DFT results

DFT-r2SCAN predicts that Au5 Gd1 Mg1 in I-4m2 has a density of 14.34 g/cm³, an energy above competing phases of 2 meV/atom, a cohesive energy of 3.88 eV/atom and a states at Fermi level of 0.35 per eV per atom.
As measured, Na2 S1 (C1, Fm-3m) has a density of 1.856 g/cm³. As measured, Na2 S1 (Fm-3m) has a cohesive energy of 2.94 eV per atom (heats of formation). DFT-r2SCAN gives Na2 S1 in Pnma a density of 2.05 g/cm³, an energy above competing phases of 35 meV/atom and a cohesive energy of 2.94 eV/atom.
r²SCAN+rVV10 predicts that NbSCl3 in P2/c has an energy of formation of -1.4 eV/atom.
r²SCAN+U gives Co3 F8 in Cmmm a volume of 12 Å³/atom.
DFT-r2SCAN gives P1 S1 Sn2 in P4/mmm an energy of formation of -0.2 eV/atom.
When Cr1 K1 Se2 (R-3m) is measured, the saturation moment per atom is 0.6825 μB (in a saturating field, 2 K, vibrating-sample magnetometry). DFT-r2SCAN predicts that Cr1 K1 Se2 in Fd-3m has a largest atomic moment of 3.12 μB, a magnetisation of 0.38 T and a lead of parallel spins over the best other order of 37 meV per magnetic atom.
DFT-HSE06 gives LiBeN in Pmn21 a calculated least direct gap of 4.20 eV.
DFT-r2SCAN predicts that Mg1 Rh2 Tl1 in I4/mmm has a net moment of 0.0 μB/atom.